Calculated properties

Compound  Symmetry  Case  Functional  ΔH_f [eV/atom]  experiment
Co₂I₅Po  P1, no. 1  -  r²SCAN+rVV10  -0.13  -
magnesium manganese cobalt phosphide (MgMn₃Co₃P₄)  P6̄m2, no. 187  -  DFT-PBE  -0.63  -
RbAgBr3  I4/mmm  no spin  HSEsol  -0.95  -
intermetallic Th₂Co₁₅Cu₂  R3̄m, no. 166  -  DFT-PBE  -0.09  -
InSnTe  R-3m  -  DFT-r2SCAN  -0.31  -
silver zinc hafnium telluride (Ag₂ZnHfTe₄)  P4̄2m, no. 111  -  DFT-r2SCAN  -0.53  -
potassium gadolinium fluoride (KGdF₄)  P6̄, no. 174  -  DFT-r2SCAN  -3.96  -
Cs3Cd8Sn  I-4m2  -  DFT-r2SCAN  -0.11  -
B₂K₃Nb₃O₁₂  P6̄2m, no. 189  -  DFT-r2SCAN  -2.75  -
LaInBr4  Pmc21  -  optB86b-vdW  -1.57  -
copper palladium chloride (Cu₂PdCl₄)  C2/m, no. 12  no spin  HSEsol  -0.62  -
Hg3AsS4F  P63mc  -  DFT-r2SCAN  -0.44  -
bismuth copper sulfide (Bi₂Cu₈S₉)  R3̄m, no. 166  -  DFT-r2SCAN  -0.28  -
intermetallic Nb₂WOs₅  Cmmm, no. 65  -  DFT-r2SCAN  -0.08  -
Sr2NiO3Cl  P4/nmm  -  r²SCAN+U  -2.34  -
LiCrMoCl7  C2  -  DFT-r2SCAN  -1.48  -
orthorhombic antiperovskite Ba₃GeO  -  -  r²SCAN+rVV10  -1.56  -
Cs₃PuO₄(OH)₂·3H₂O  C2/c, no. 15  -  r²SCAN+rVV10  -1.65  -
BC₂N  Pm, no. 6  -  r²SCAN+rVV10  -0.46  -
manganese fluoride (Mn₁₂F₂₃)  Cmmm, no. 65  -  r²SCAN+U+rVV10  -2.86  -
ClILi₂  P4̄m2, no. 115  -  DFT-r2SCAN  -1.70  -
Cl₂NbS₂  C2/m, no. 12  -  r²SCAN+D4  -1.28  -
rubidium niobium fluoride (RbNbF₆)  P4₂/mmc, no. 131  -  DFT-PBE  -3.14  -
iron indium selenide (FeIn₂Se₄)  R3m, no. 160  -  r²SCAN+rVV10  -0.52  -
zinc nickel fluoride (ZnNiF₄)  Cmmm, no. 65  -  DFT-r2SCAN  -2.42  -
cesium rubidium oxide (CsRb₃O₂)  R3̄m, no. 166  -  DFT-HSE06  -0.85  -
zinc gallium hafnium nitride (Zn₂GaHf₂N₅)  R3m, no. 160  -  DFT-r2SCAN  -1.06  -
sodium calcium cadmium antimonide (Na₂CaCdSb₂)  Pmc2₁, no. 26  -  r²SCAN+rVV10  -0.74  -
Na8O(PO4)2  R-3  -  DFT-r2SCAN  -2.12  -
BaAl2Te4  Cccm  -  r²SCAN+rVV10  -1.06  -
Al₂As₂Na₂O₇  P3̄m1, no. 164  -  r²SCAN+rVV10  -2.29  -
CrB-type SrSi  Cmcm  -  DFT-r2SCAN  -0.55  formation enthalpy = -0.5358 eV/atom (powder, 298 K, Knudsen effusion mass spectrometry and weight loss)